First-principles data

formula	symmetry	system	theory	remark	result	experiment
(111) L12 FePd3 surface	-	8.8 Å thick	PBEsol	-	calculated band gap 0.00 eV	bulk FePd3 (Pm-3m): band gap = 0 eV (a metal, no gap)
(101) tetragonal CsMn2P2 surface	I4/mmm, No. 139	7.4 Å thick	LDA	-	density of states within about 0.2 eV of the Fermi level 0.563 states/eV per atom; spin polarisation near the Fermi level -52.99 %; largest spin moment on one atom 2.853 μB	-
(100) monoclinic YSc4N5 surface	C2/m, No. 12	4.7 Å thick	rev-vdW-DF2	-	work function 4.05 eV	-
tetragonal CaAg2P2	I4/mmm, No. 139	Va_P^0, 25-atom host supercell	PBE	-	largest shift of a host atom 0.168 Å	-
bulk Janus 3R-MoSSe	-	2D form, 3 monolayers	r²SCAN+rVV10	doubtful	electron affinity 3.86 eV	-
(11-20) rhombohedral Al2NP surface	R-3m, No. 166	7.8 Å thick	PBEsol	-	density of states within about 0.2 eV of the Fermi level 0.268 states/eV per atom	-
(11-20) rhombohedral ordered In0.4Ga0.2Al0.4P surface	R3m, No. 160	4.0 Å thick	PBE	-	mean distance to the nearest neighbour 2.354 Å; distance between the film's outermost nuclei 2.698 Å; shortest distance between two atoms 2.303 Å	-
(110) zinc telluride surface	-	19.3 Å thick	PW91	-	ionization energy 5.14 eV	ionisation energy = 5.76 eV ((110) face)
orthorhombic Mo3Co2Si3	Cmcm, No. 63	-	r²SCAN	-	calculated band gap 0.00 eV	-
SrHBr	P4/nmm	(100) surface, 6.3 Å film	r²SCAN	-	electron affinity 1.24 eV	-
fcc lanthanum	Fm-3m, No. 225	-	RPBE	-	density of states within about 0.2 eV of the Fermi level 2.019 states/eV per atom; mean Fermi velocity 3.604 10⁵ m/s	-
tetragonal LiRh2Si2	P4/mbm, No. 127	Va_Rh^0, 30-atom host supercell	r²SCAN	-	mean outward shift of the defect site's first shell of neighbours -0.019 Å; largest shift of a host atom 0.087 Å	-